When InAl3Sb4 (R3m) is calculated with r²SCAN, the mass density is 4.598 g cm⁻³, the average nearest-neighbour interatomic distance is 2.689 Å, the cell length a is 4.432 Å, the lattice parameter c is 43.49 Å and the mean bond length between the In site and its 4 nearest neighbours is 2.787 Å.
We ran GGA-PBEsol on Hf₄AgGa (I422) and found that its basal-plane resistivity scaling figure of merit (ρ_0λ) is 24.82 10⁻¹⁶ Ω m², its c-axis resistivity scaling figure of merit (ρ_0λ) is 14.77 10⁻¹⁶ Ω m², its ν_H is 0.369, its longitudinal acoustic velocity (polycrystalline average) is 3.710 km s⁻¹, its speed of sound (shear waves, polycrystal) is 1.690 km s⁻¹ and its Debye temperature from elastic constants is 210.6 K.
When Cs2TeBr3Cl3 (Cm) is calculated with MACE-MPA-0 (machine-learned potential) (remark: without LO-TO splitting), the top zone-centre optical mode is 242 cm^-1.
When CuAuCdSiTe4 (I-4) is calculated with N12, the speed of sound (shear waves, polycrystal) is 1.762 km s⁻¹ and the Debye temperature from elastic constants is 191.6 K.
When CuAl₃P₂Se₂ (P4̄m2) is calculated with r²SCAN (remark: without LO-TO splitting), the top zone-centre optical mode is 455 cm^-1.
We ran HSE06+D3(BJ) on LiH₄WNS₄ (I4̄) and found that its volume per atom is 16.0 Å3/atom.
When In₂Ga₂AlN₅ (R3m) is calculated with GGA-PBEsol, the effective mass of electrons is 0.09 m₀.
We ran GFN1-xTB (tight binding) on ordered Ge₀.₁₂₅Si₀.₈₇₅ (Cmm2) and found that its volume per atom is 23.4 Å3/atom.
When V₂NSb (P6₃/mmc) (cell parameters taken from V₂NAs) is calculated with GGA-PBEsol, the calculated VBM–CBM gap is 0.00 eV.
When ZrNiCuAl (P63mc) is calculated with GGA-PBEsol, the formation energy per atom is -0.52 eV atom⁻¹.
We ran PBEsol+SOC on full-Heusler MnCo₂Sn and found that its net magnetization is 1.25 μB per atom. In experiments on MnCo2Sn (Fm-3m), the saturation moment per atom is 1.27 μB (saturation magnetisation).
When NaTlCaS₂ (C2/m) is calculated with LDA, the volume per atom is 24.2 Å3/atom.
When Zr₄AgAl₃ (I4/mmm) is calculated with PET-OMat-S (machine-learned potential), the formation energy per atom is -0.35 eV atom⁻¹.
We ran GGA-PBEsol on KBC (P6₃/mmc) and found that its C44 is 50.29 GPa, its ν_H is 0.180, its longitudinal acoustic velocity (polycrystalline average) is 9.264 km s⁻¹, its speed of sound (shear waves, polycrystal) is 5.786 km s⁻¹ and its Debye temperature from elastic constants is 845.5 K.
We ran PET-OMat-S (machine-learned potential) on AgCd₂InS₄ (I4̄2m) and found that its softest optical mode frequency at q = 0 (negative if unstable) is 41.75 cm^-1.
When Zr2NbIr2 (Immm) is calculated with GGA-PBEsol, the mass density is 11.69 g cm⁻³, the average nearest-neighbour interatomic distance is 2.665 Å, the cell length a is 4.106 Å, the unit cell dimension b is 5.574 Å, the lattice parameter c is 8.191 Å and the mean bond length between the Ir site and its 3 nearest neighbours is 2.556 Å.
When Au₂SnSb (R3̄m) is calculated with GGA-PBEsol, the N(E) within ~0.2 eV of E_F is 0.463 states/eV per atom, the Fermi velocity averaged over the Fermi surface is 10.17 10⁵ m/s, the Hill-averaged shear modulus G_H is 16.69 GPa, the Young's modulus (Voigt–Reuss–Hill average) is 47.18 GPa, the C11 is 119.5 GPa and the C12 is 69.50 GPa.
We ran HSE06 on stannite-type Cu₂ZnGeTe₄ and found that its volume per atom is 27.5 Å3/atom.
We ran r²SCAN on Ti₄NiCu (P4/mmm) and found that its formation energy per atom is -0.21 eV atom⁻¹.
When Mg2Si2PSb3 (C2) is calculated with LDA, the effective mass of electrons is 0.23 m₀.
When ordered Ba₀.₅Sr₀.₅Au₂ (Immm) is calculated with HSE12s, the volume per atom is 27.6 Å3/atom.
We ran mBEEF on Cs2MgCdBr6 (Fm-3m) (remark: doubtful) and found that its directionally averaged hole effective mass (harmonic mean) is 1.307 m₀.
We ran GGA-PBEsol on CdIn2SiO6 (R3) and found that its effective mass of electrons is 0.20 m₀.
When RhPI₂ (P3m1) is calculated with HSE06+D3(BJ), the calculated VBM–CBM gap is 0.32 eV.
We ran HISS+SOC on titanium(IV) sulfide (Pca2₁) and found that its calculated lowest direct bandgap is 1.569 eV.
We ran SCAN on WC-type ruthenium monoboride ((101̄0) in-plane biaxial strain of +2%) and found that its N(E) within ~0.2 eV of E_F is 0.254 states/eV per atom, its Fermi velocity averaged over the Fermi surface is 7.047 10⁵ m/s, its E_strain is 19.06 meV/atom and its mean in-plane normal stress in the tension-positive convention is 13.65 GPa.
We ran GGA-PBEsol on tungsten carbide (Cmcm) (remark: without LO-TO splitting) and found that its top zone-centre optical mode is 599 cm^-1.
We ran HSEsol on magnesium silicon nitride (P3m1) (cell parameters taken from MgGeN₂) and found that its calculated lowest direct bandgap is 2.308 eV. In the lab, MgSiN2 (Pna21) shows a smallest direct gap of 6.35 eV (film, optical transmittance).
We ran LAK on Sr₃SSe₂ (P3̄m1) (ε_[11̄00] = -0.5%, uniaxial) and found that its E_strain is 0.215 meV/atom and its applied uniaxial stress (σ > 0 for tension) is -0.356 GPa.
When Si3C (P-4m2) (+1.6% biaxial strain in the (001) plane) is calculated with GGA-PBEsol (remark: doubtful), the phonon resistivity ρ_ph perpendicular to c at T = 300 K is 44.82 μΩ-cm, the phonon-limited resistivity along the c axis at 300 K is 83.99 μΩ-cm, the EPC constant λ is 0.135 and the electron mean free path at 300 K is 16.57 nm.
We ran GGA-PBEsol on HgZn₂S₃ (C2) and found that its ε_s is 16.6.
When ScHfTi2C4 (P2/m) is calculated with GGA-PBEsol, the intrinsic resistivity at 300 K is 7.6 μΩ-cm.